Simulation summary

PbThTe [P4/nmm, #129] by linear response in PBEsol -> λ$_{ep}$ 0.18
SnTaS$_{2}$ [P$\bar{6}$m2, #187] by linear response in PBEsol -> λ$_{ep}$ 0.40 [measured: SnTaS2 (P63/mmc): electron–phonon coupling constant 0.57 (polycrystal, by McMillan's formula, McMillan formula from Tc and Debye temperature)]
YZn2 [Imma] by linear response in PBEsol -> λ$_{ep}$ 0.44
Li$_{3}$Al$_{2}$ [R$\bar{3}$m, #166] by linear response in PBEsol -> λ$_{ep}$ 0.26
CsCl-type RhBe by linear response in r2SCAN -> λ$_{ep}$ 0.36
SrCuSi [P$\bar{6}$m2, #187] by linear response in PBEsol -> λ$_{ep}$ 0.39
ScPtCu4 [F-43m] by linear response in PBEsol -> λ$_{ep}$ 0.36
Pd6PbSe2 [I4mm] by linear response in PBEsol -> λ$_{ep}$ 0.43
Ti$_{2}$MoGeC$_{2}$ [P6$_{3}$/mmc, #194] by linear response in PBEsol -> λ$_{ep}$ 0.63
beta′-AgZn [Pm-3m] by linear response in PBEsol -> λ$_{ep}$ 0.37
PdPt$_{2}$ [P6$_{3}$/mmc, #194] by linear response in PBEsol -> λ$_{ep}$ 0.45
Tl$_{2}$PbSe$_{3}$ [I4/mmm, #139] by linear response in PBEsol -> λ$_{ep}$ 0.90
Rh$_{3}$HgInS$_{2}$ [R$\bar{3}$m, #166] by linear response in PBEsol -> λ$_{ep}$ 0.42
AuCu3-type YSn$_{3}$ by linear response in PBEsol -> λ$_{ep}$ 0.98
LuBC [Cmcm, #63] by linear response in PBEsol -> λ$_{ep}$ 0.29
Hf2Mo3Zn [R-3m] by linear response in r2SCAN -> λ$_{ep}$ 0.89
B2 YbZn [Pm$\bar{3}$m, #221] by linear response in PBEsol -> λ$_{ep}$ 0.15
LiIn$_{2}$ [F$\bar{4}$3m, #216] by linear response in PBEsol -> λ$_{ep}$ 0.59
copper(II) sulfide [Cm, #8] by linear response in PBEsol -> λ$_{ep}$ 0.28
CaYAl$_{2}$Si$_{2}$ [P$\bar{6}$m2, #187] by linear response in r2SCAN -> λ$_{ep}$ 0.54
ScBeZn [Imma, #74] by linear response in PBEsol -> λ$_{ep}$ 0.51
TlPb$_{6}$S$_{7}$ [R$\bar{3}$, #148] by linear response in PBEsol -> λ$_{ep}$ 0.71
Y$_{4}$SiS$_{3}$ [I4/mmm, #139] by linear response in PBEsol -> λ$_{ep}$ 0.30
delta-yttrium dihydride by linear response in r2SCAN -> λ$_{ep}$ 0.30